Calculated properties

[r2SCAN meta-GGA] Pt4In3Ga [I4/mmm]: volume = 17.0 Å³/atom
[PET-OMat-S (machine-learned potential)] LuNiPb [P63mc], pressure: 2 GPa: volume = 20.4 Å³/atom
[DFT (PBEsol)] Cd7Al [Fm-3m] (remark: doubtful): density of states within about 0.2 eV of the Fermi level = 0.331 states/eV per atom
[CHGNet 0.3.0 (machine-learned potential)] Fe5Co2Pt [R3m], +1.5% (0001) biaxial strain: energy relative to the unstrained cell = 4.035 meV/atom, mean in-plane stress, positive in tension = 3.490 GPa
[HSE06 hybrid DFT] TaCoNiPt [F-43m]: lowest optical phonon at the zone centre (negative if imaginary) = 112.5 cm⁻¹
[vdW-DF2] Au2HgSiSe4 [I-42m]: volume = 29.4 Å³/atom
[r2SCAN meta-GGA] α-AgSbS2 [C2/c], relaxed from C2: formation energy = -0.27 eV/atom; vs lab value: AgSbS2 (phase not stated): formation enthalpy = -103 kJ/mol (298 K, EMF)
[HSE06 hybrid DFT] YbAsO4 [I41/amd]: lattice constant a = 6.952 Å, lattice constant c = 6.222 Å, density = 6.891 g/cm³, mean distance to the nearest neighbour = 1.781 Å, shortest distance from Yb to its first shell of neighbours = 2.248 Å, longest distance from Yb to its first shell of neighbours = 2.372 Å; vs lab value: a = 6.971, c = 6.243 Å (293 K, diffraction)
[PET-MAD-S 1.6 (machine-learned potential)] BaRa2Ga3Si3H3 [R3], fixed BaRa2Al3Si3H3 cell: shear modulus (Hill average) = 27.45 GPa, Young's modulus (Hill average) = 67.59 GPa, elastic constant C11 = 89.42 GPa, elastic constant C12 = 16.83 GPa, elastic constant C13 = 26.80 GPa, elastic constant C33 = 60.39 GPa
[rev-vdW-DF2] SiCl3 [R-3], -2.4% biaxial strain in the (0001) plane: mean electron effective mass = 1.37 m_e
[PET-OMat-S (machine-learned potential)] CsRbCa2Sb2 [P4mm]: volume = 43.0 Å³/atom
[PET-OMat-S (machine-learned potential)] Ti2Mn2VNiAl2 [P-4m2] (remark: doubtful: it relaxed to a cell whose proportions differ from the given one's by over 8%): elastic constant C44 = 98.26 GPa, Poisson's ratio (Hill average) = 0.278, longitudinal speed of sound in a polycrystal = 5.983 km/s, transverse speed of sound in a polycrystal = 3.319 km/s, elastic Debye temperature = 461.8 K
[DFT (PBEsol)] MgZn5S3Te3 [P3m1], +1.5% [11-20] uniaxial strain, lateral dimensions fixed: hole mass (harmonic mean over directions) = 0.244 m_e, energy relative to the unstrained cell = 1.335 meV/atom, uniaxial stress, positive in tension = 1.339 GPa
[r2SCAN meta-GGA] IrCo5Ag2 [Amm2]: density = 11.14 g/cm³, mean distance to the nearest neighbour = 2.509 Å, lattice constant a = 4.281 Å, lattice constant b = 5.415 Å, lattice constant c = 9.038 Å, mean distance from the Ag site to its 12 nearest neighbours = 2.677 Å
[HSE06 hybrid DFT] Ga4AlAsP4 [Imm2], +4.5% shear strain between [100] and [010]: calculated band gap = 1.93 eV
[PBEsol+DMFT] SnVMoS6 [P3m1], pressure: 2 GPa: largest lasting moment of a d shell in the paramagnet = 0.701 μB, largest instantaneous moment of a d shell = 1.886 μB, mass enhancement of the quasiparticles = 1.561
[r2SCAN meta-GGA] V7Ru [I4/mmm], -3% [001] uniaxial strain: lattice constant a = 4.250 Å, lattice constant c = 11.54 Å, density = 7.292 g/cm³, mean distance to the nearest neighbour = 2.542 Å, shortest distance from V to its first shell of neighbours = 2.533 Å, longest distance from V to its first shell of neighbours = 3.007 Å
[r2SCAN+D3(BJ)] W3Se4STe [Cm], pressure: 2 GPa: calculated smallest direct gap = 1.677 eV
[AK13] Sn3Ge3Se2Te4 [Cm] (remark: doubtful): mean electron effective mass = 0.18 m_e
[HSE06 hybrid DFT] Y3GaO6 [Cmc21], +2.4% [100] uniaxial strain: calculated smallest direct gap = 5.406 eV, energy relative to the unstrained cell = 5.608 meV/atom, uniaxial stress, positive in tension = 5.453 GPa; vs lab value: unstrained Y3GaO6 (Cmc21): band gap = 5.49 eV (powder, UV-visible absorption)
[DFT (PBEsol)] Co8Pd3 [C2/m]: density of states within about 0.4 eV of the Fermi level = 1.057 states/eV per atom, spin polarisation near the Fermi level = -68.37 %, largest spin moment on one atom = 1.754 μB
[SevenNet-0 (machine-learned potential)] Mg2Ta2O7 [C2/m] (remark: without LO-TO splitting): highest zone-center phonon frequency = 934 cm-1
[PET-OMat-S (machine-learned potential)] Sc4FeZnAlGa [R3m]: elastic constant C44 = 35.48 GPa, Poisson's ratio (Hill average) = 0.261, longitudinal speed of sound in a polycrystal = 5.312 km/s, transverse speed of sound in a polycrystal = 3.021 km/s, elastic Debye temperature = 380.4 K
[r2SCAN meta-GGA] Hf2Ir2Co2InZn [P-4m2]: density = 13.71 g/cm³, mean distance to the nearest neighbour = 2.694 Å, lattice constant a = 4.548 Å, lattice constant c = 6.087 Å, mean distance from the Zn site to its 14 nearest neighbours = 2.910 Å
[GAM] HgFe [P4/mmm] (remark: not the ground state; doubtful): volume = 18.1 Å³/atom
[DFT (PBEsol)] SrPdPO6 [P312]: lowest optical phonon at the zone centre (negative if imaginary) = 125.5 cm⁻¹
[DFT (PBEsol)] LiGaS2 [I-42d]: mean electron effective mass = 0.33 m_e
[PET-OMat-S (machine-learned potential)] V2IrNi2Si4 [P3m1]: lowest optical phonon at the zone centre (negative if imaginary) = 78.12 cm⁻¹
[PBEsol+D3] Au2In2Sb [P-3m1], -2% biaxial strain in the (0001) plane (remark: doubtful): density of states within about 0.2 eV of the Fermi level = 0.371 states/eV per atom
[r2SCAN+D3(BJ)] crystalline borazine (BNH2), pressure: 1 GPa: lowest optical phonon at the zone centre (negative if imaginary) = 59.85 cm⁻¹
[optB88-vdW] Ca3Mg2Cu2As4 [P-3m1]: mean electron effective mass = 0.40 m_e
[PET-OMat-S (machine-learned potential)] WFe2AuN [P4/mmm] (remark: not the ground state): bulk modulus = 174 GPa